1. monoclinic In2Nb5 (C2/m, no. 12): r2SCAN elongation ratio of the Wulff shape 1.01, ECS flatness 1.04, surface area fraction of the dominant form on the equilibrium crystal shape 32 %, area-averaged γ of the equilibrium crystal shape (ECS) 1.90 J/m2, E_form (5 nm NP) 0.255 eV per atom, ECS sphericity 0.94
2. orthorhombic FeGe2Ti (Pbam, no. 55), indium dissolved at low concentration: r2SCAN In solution enthalpy 0.43 eV, enthalpy of solution of In at saturation 0.43 eV, misfit volume of In 6.7 Å^3
3. tetragonal palladium monosilicide (P4/nmm, no. 129): r2SCAN magnetic moment per atom 0.00 μB/atom
4. La9As5O5 (P4/n): r2SCAN+rVV10 bulk modulus B_0 80 GPa
5. cubic BiLa3O6 (Ia-3, no. 206): derived from HSE06, and from the study of self-trapping (r2SCAN, with the carrier's self-interaction removed), with any spin-orbit correction calculated bandgap with any SOC correction, minus the depth of the electron polaron level 0.81 eV
6. orthorhombic Al2NdNi (Cmcm, no. 63): r2SCAN cell volume per atom 19.0 A^3/atom
7. cubic AgBiCl6K2 (Fm-3m, no. 225): HSE06 calculated bandgap 2.71 eV
8. ilmenite-type zinc metagermanate, (0001) surface plane: the study of adsorption in HSE06 (starting from r2SCAN's structures) H2O adsorption energy (HSE06) -0.65 eV, NH3 adsorption energy (HSE06) -0.74 eV, E_ads(H2O) − E_ads(NH3) (HSE06) 0.08 eV
9. orthorhombic AlC4Sc3 (Immm, no. 71): PBEsol formation enthalpy -0.52 eV per atom
10. orthorhombic NOTi3 (Imm2, no. 44): LDA shear elastic modulus 99 GPa, Young modulus 258 GPa
11. tetragonal In3RhSc4 (P4/mmm, no. 123): r2SCAN cell volume per atom 20.9 A^3/atom
12. Rh2ZnB (Cmcm): r2SCAN cell volume per atom 11.8 A^3/atom
13. monoclinic AsIn3Se6 (Pm, no. 6): DD-RSH-CAM with spin-orbit coupling calculated bandgap 0.82 eV
14. orthorhombic Ga3Sr2 (Cmcm, no. 63): r2SCAN surface energy of the most stable facet and termination 0.40 J/m2, work function Φ for the most stable facet and termination 2.53 eV
15. orthorhombic PtScZn2 (Pmmn, no. 59), (102) surface plane: r2SCAN (remark: perhaps lowered by a distortion) surface energy 1.38 J/m2
16. YPd2Sn (Fm-3m), (100) surface: PBEsol WF 4.08 eV
17. Zr4Cu2O (Fd-3m): r2SCAN cell volume per atom 16.5 A^3/atom
18. tetragonal Si4TaZr5 (P4/m, no. 83), (111) surface plane: r2SCAN surface energy 2.23 J/m2
19. triclinic BiFe15Pt40 (P1, no. 1): r2SCAN shear elastic modulus 62 GPa, Young modulus 171 GPa
20. monoclinic O6RuScSr2 (C2/m, no. 12): r2SCAN+rVV10 magnetic moment per atom 0.00 μB/atom
21. α-AlBO4Pb: r2SCAN shear elastic modulus 53 GPa, Young modulus 133 GPa
22. tetragonal BaO12Sr3Ti4 (I4mm, no. 107), Sr-site In (In_Sr): the study of a defect in HSE06 (with r2SCAN's lattice and size correction) depth of the defect donor level from the conduction band edge (HSE06 hybrid functional) 0.87 eV, defect acceptor charge transition level (CTL) relative to E_V from the HSE06 hybrid functional 2.75 eV, depth of the deepest CTL from the closest band edge (HSE06 hybrid functional) 0.87 eV
23. Cr2Ga (I4/mmm): r2SCAN shear elastic modulus 96 GPa, Young modulus 217 GPa
24. La2C2Se (C2/c): r2SCAN shear elastic modulus 32 GPa, Young modulus 84 GPa
25. CsAu3S2 (P-3m1): r2SCAN cell volume per atom 30.1 A^3/atom [observed: volume = 28.11 Å³/atom (diffraction)]
26. Ca4Pd3Cu (Pmm2), interstitial N: r2SCAN (remark: sensitive to the k-mesh) E_bind (single N interstitial) 0.53 eV
27. tetragonal CrO6SbSn (P42nm, no. 102): HSE06 (remark: the magnetic order is undecided) magnetic moment per atom 0.00 μB/atom
28. orthorhombic CaO6SnTi2 (Pmc21, no. 26): r2SCAN calculated bandgap 1.73 eV
29. BaSrCaWO6 (Cm): r2SCAN D_calc 6.29 g cm⁻³, energy relative to competing phases 14 meV atom⁻¹, cohesive energy 6.14 eV per atom
30. tetragonal KP3Zn4 (P4/mmm, no. 123): r2SCAN cell volume per atom 20.0 A^3/atom [observed: KP3Zn4 (R-3m): volume = 20.19 Å³/atom (200 K, diffraction)]
31. hexagonal Cu3GaNb2 (P63/mmc, no. 194), (11-23) surface plane: r2SCAN surface energy 2.15 J/m2
32. Pd6CuSn2 (P42/mnm): r2SCAN cell volume per atom 15.6 A^3/atom